Computed values

Compound  Symmetry  System  Functional  Remark  Result  expt.
Rb2Cd2AsBi  P4mm  -  r2SCAN  -  V/N 33 A^3/atom  -
YFeC₂ (yttrium iron carbide)  P4/nmm, No. 129  -  r2SCAN  -  theoretical bandgap energy 0.0 eV  -
SrCaPdNiAs₄  P1, No. 1  under uniaxial strain of -0.5% in the [100] direction  MACE-MPA-0 (machine-learned potential)  -  V/N 21 A^3/atom  -
C₅FeO₅  C2/c, No. 15  under 3 GPa  HSE06+D3(BJ)  -  theoretical bandgap energy 4.7 eV  -
WO₃ (tungsten oxide)  P4̄2₁m, No. 113  under uniaxial strain of -0.8% in the [001] direction  SOGGA11  -  V/N 14 A^3/atom  unstrained WO3 (P21/c): volume = 13.22 Å³/atom (diffraction)
BaSrCu₃O₅ (barium strontium copper oxide)  C2/m, No. 12  80% unlike-species pairs, C2/m ordering  LDA  -  density of states N(E) averaged over approximately EF ± 0.4 eV 0.316 states/eV per atom  -
MnCu4Hg5  P4/mmm  -2.4% biaxial strain in the (001) plane  PBEsol  doubtful  E_strained − E_unstrained 3.756 meV atom⁻¹  -
Ba2Mo2NO5  P4/mmm  -  r2SCAN  -  cell parameter a 4.037 angstrom; c lattice constant 8.080 angstrom; density 7.069 g/cm^3; average nearest-neighbor distance 2.166 angstrom  -
La₂NiFeSi₄ (lanthanum nickel iron silicide)  Amm2, No. 38  -  PET-OMat-S (machine-learned potential)  -  enthalpy of formation -0.7 eV/atom  -
F  I4/m, No. 87  under 2 GPa  r2SCAN+D3(BJ)  -  hole effective mass mh* harmonically averaged over directions 4.577 mₑ  -
SbS  C2/m, No. 12  -  rVV10  -  mean bond length between the Sb site and its 3 nearest neighbours 2.720 angstrom  -
TeI₄  I4₁/amd, No. 141  -1.2% biaxial strain parallel to (001)  SevenNet-0+D3(BJ) (machine-learned potential)  -  V/N 41 A^3/atom  -
Zn₆STe₅  P3m1, No. 156  +3% biaxial strain parallel to (101̄0)  GW (G0W0@PBEsol)  -  theoretical bandgap energy 1.0 eV  -
MnFe₂MgN (manganese iron magnesium nitride)  P4/mmm, No. 123  -  SOGGA  -  orbital moment m_orb of the most strongly magnetic element 0.032 μ_B; VRH Poisson's ratio 0.266; longitudinal sound speed in the polycrystalline material 7.404 km/s; polycrystalline transverse sound velocity 4.183 km/s; θD from elastic constants 629.8 K  -
RbLiGeF₆  P312, No. 149  -  HSE06  -  theoretical bandgap energy 8.7 eV  -
Cd5Zn2Se3Te4  R3m  +1.12% shear strain between [1-100] and [11-20]  r2SCAN  -  E_strained − E_unstrained 0.234 meV atom⁻¹; τ 0.218 GPa  -
intermetallic CaIn₂Bi₂  P6₃/mmc, No. 194  -  PBEsol  -  V/N 34 A^3/atom  -
rhombohedral perovskite LaCuO₃  -  under uniaxial strain of +1% in the [112̄0] direction  PBEsol  -  V/N 11 A^3/atom  unstrained LaCuO3 (R-3c): volume = 11.54 Å³/atom (diffraction)
GeI4  C2/c  -  HSE06+BSE  -  electron–hole binding energy of the lowest direct excitonic state 1.370 eV; lowest dipole-allowed exciton energy 2.118 eV  -
SrFe2Se4  I4/m  +0.8% biaxial strain in the (001) plane  HSE06  -  net magnetization 0.9 μB per atom  -
In₆WO₁₂ (indium tungsten oxide)  R3̄, No. 148  [11̄00]–[0001] shear strain: +5.4%  r2SCAN  -  average nearest-neighbor distance 2.024 angstrom; shortest W–X distance (X in the first shell) 1.919 angstrom; first-shell W bond distance (max.) 1.949 angstrom  -
delafossite CuGaO2  R-3m  +3.38% shear strain between [1-100] and [0001]  SOGGA11  -  CBM effective mass 0.51 mₑ  -
MgHf₂C (magnesium hafnium carbide)  R3m, No. 160  lattice parameters set to MgTi₂C values  PBEsol+SOC  -  density of states N(E) averaged over approximately EF ± 0.2 eV 0.664 states/eV per atom  -
Rh₁₀TiGe₅ (rhodium titanium germanide)  Pm, No. 6  -  PBEsol  -  enthalpy of formation -0.6 eV/atom  -